{"compound": "EuSi3", "space_group": "#123", "method": "r2SCAN", "density of states within about 0.4 eV of the Fermi level [states/eV per atom]": 0.571, "largest spin moment on one atom [μB]": 6.552}
{"compound": "LiSbS2", "space_group": "#166", "system": "+2% uniaxial strain along [11-20]", "method": "GW (G0W0@PBEsol)", "calculated smallest direct gap [eV]": 1.402}
{"compound": "MgCr4Se8", "space_group": "#160", "method": "r2SCAN", "net moment [μB per atom]": 0.78}
{"compound": "Pr5Mn19B2C4", "space_group": "#191", "method": "PBE", "energy of formation [eV per atom]": 0.07}
{"compound": "AgCu5Al2", "space_group": "Amm2", "method": "PBE", "remark": "doubtful: the k-mesh, or the interpolation on it, may be too coarse", "density of states within about 0.2 eV of the Fermi level [states/eV per atom]": 0.309}
{"compound": "PtInTl", "space_group": "#216", "method": "PBEsol", "calculated band gap [eV]": 0.00}
{"compound": "OsAs2", "space_group": "#58", "system": "on the lattice of FeAs2", "method": "PBE", "elastic Debye temperature [K]": 465.6}
{"compound": "Ga3AsSb2", "space_group": "#156", "method": "PBEsol", "energy of formation [eV per atom]": -0.16}
{"compound": "ilmenite-type magnesium metagermanate", "method": "HSEsol", "calculated band gap [eV]": 5.76, "expt.": "MgGeO3 (Pbca): optical gap = 5.68 eV (polycrystal, 295 K, diffuse reflectance)"}
{"compound": "MgFe2B2", "space_group": "#139", "system": "on the lattice of LuFe2B2", "method": "r2SCAN+rVV10", "net moment [μB per atom]": 0.67}
{"compound": "W2Al", "space_group": "#136", "system": "+1% biaxial strain in the (110) plane, other dimensions held", "method": "PET-OMat-S (machine-learned potential)", "energy relative to the unstrained cell [meV/atom]": 5.127, "mean in-plane stress, positive in tension [GPa]": 5.251}
{"compound": "zirconium(IV) oxide (ZrO2)", "space_group": "#29", "method": "PET-OMAD-S (machine-learned potential)", "volume [Å³ per atom]": 11.2, "expt.": "volume = 11.28 Å³/atom (diffraction)"}
{"compound": "Ge5SiP6", "system": "free-standing 2D crystal, +1.2% biaxial strain in its plane", "method": "PET-OMAD-S (machine-learned potential)", "energy relative to the unstrained cell [meV/atom]": 2.575, "mean in-plane stress, positive in tension [N/m]": 1.030}
{"compound": "HgBa2CuO4", "space_group": "#123", "system": "+1.5% biaxial strain in the (001) plane", "method": "BLYP", "volume [Å³ per atom]": 20.1}
{"compound": "Si7Ge4Sn3", "space_group": "#8", "system": "+2.4% biaxial strain in the (010) plane", "method": "PBE", "lattice constant a [Å]": 18.32, "lattice constant b [Å]": 4.054, "lattice constant c [Å]": 10.28, "density [g/cm³]": 3.964, "mean distance to the nearest neighbour [Å]": 2.482, "shortest distance from Sn to its first shell of neighbours [Å]": 2.594}
{"compound": "Ba3ZrTi2O9", "space_group": "#25", "system": "+3.38% shear strain between [010] and [100]", "method": "PET-OMat-S (machine-learned potential)", "energy relative to the unstrained cell [meV/atom]": 1.343, "shear stress [GPa]": 3.311}
{"compound": "Ti2InC", "space_group": "#194", "system": "+0.75% uniaxial strain along [11-20]", "method": "PBEsol", "lattice constant c [Å]": 14.01, "density [g/cm³]": 6.267, "mean distance to the nearest neighbour [Å]": 2.328, "shortest distance from Ti to its first shell of neighbours [Å]": 2.105, "longest distance from Ti to its first shell of neighbours [Å]": 2.114, "mean transverse strain [%]": -0.143, "expt.": "unstrained Ti2InC (P63/mmc): a = 3.134, c = 14.077 Å (polycrystal, X-ray diffraction), density = 6.2 g/cm³ (theoretical density from lattice parameters)"}
{"compound": "Eu2Ni7In16", "space_group": "#65", "method": "PBE+U", "largest spin moment on one atom [μB]": 6.730}
{"compound": "Ca3Ru2NiO9", "space_group": "Cmcm", "method": "PBE+U", "volume [Å³ per atom]": 12.0}
{"compound": "GaIn3As2Sb2", "space_group": "#156", "method": "SevenNet-0 (machine-learned potential)", "bulk modulus [GPa]": 38}
{"compound": "HfZr2CN2", "space_group": "#164", "method": "PBE", "calculated band gap [eV]": 0.00}
{"compound": "tetrataenite (NiFe)", "system": "+1.5% biaxial strain in the (100) plane", "method": "SevenNet-l3i5 (machine-learned potential)", "volume [Å³ per atom]": 11.4, "expt.": "unstrained NiFe (P4/mmm): volume = 11.49 Å³/atom (diffraction)"}
{"compound": "SnGe3Se3Te", "space_group": "Pm", "system": "-1.5% biaxial strain in the (001) plane", "method": "PW91", "calculated band gap [eV]": 0.20}
{"compound": "ordered Sn0.5Ge2.5N4", "space_group": "#6", "method": "PBEsol", "mean electron mass [electron masses]": 0.22}
{"compound": "BaSrRu2O6", "space_group": "#38", "system": "-0.75% biaxial strain in the (100) plane", "method": "PBE", "longest distance from O to its first shell of neighbours [Å]": 2.064, "strain normal to the (100) plane [%]": 0.446}
{"compound": "Mg3CdZn2O6", "space_group": "#156", "system": "+0.5% uniaxial strain along [11-20]", "method": "PBE", "hole mass (harmonic mean over directions) [m_e]": 0.826, "energy relative to the unstrained cell [meV/atom]": 0.086, "uniaxial stress, positive in tension [GPa]": 0.531}
{"compound": "vanadium(IV) oxide (VO2)", "space_group": "#225", "method": "PBEsol", "remark": "doubtful: it includes the strain energy of another functional's geometry", "energy of formation [eV per atom]": -2.16, "expt.": "VO2 (P21/c): formation enthalpy = -713.8 kJ/mol (298 K, Kubaschewski thermochemical tables)"}
{"compound": "W2TaReS8", "space_group": "#187", "system": "-2% uniaxial strain along [11-20]", "method": "PBE+D3(BJ)", "density of states within about 0.4 eV of the Fermi level [states/eV per atom]": 0.367, "spin polarisation near the Fermi level [%]": 12.91, "largest spin moment on one atom [μB]": 0.389, "energy relative to the unstrained cell [meV/atom]": 4.121, "uniaxial stress, positive in tension [GPa]": -3.700}
{"compound": "PbCdSeTe", "space_group": "#160", "system": "+3% uniaxial strain along [11-20], other dimensions held", "method": "r2SCAN", "mean distance to the nearest neighbour [Å]": 2.973, "shortest distance from Pb to its first shell of neighbours [Å]": 3.104, "longest distance from Pb to its first shell of neighbours [Å]": 3.263}
{"compound": "RbLiTa2O6", "space_group": "#160", "method": "MACE-MPA-0 (machine-learned potential)", "remark": "without LO-TO splitting", "top optical phonon [cm⁻¹]": 891}
{"compound": "barium copper tin selenide (BaCu2SnSe4)", "space_group": "#40", "method": "PBE", "mean electron mass [electron masses]": 0.12}
{"compound": "BaCuInH6", "space_group": "#216", "method": "PBEsol", "density of states within about 0.2 eV of the Fermi level [states/eV per atom]": 0.131}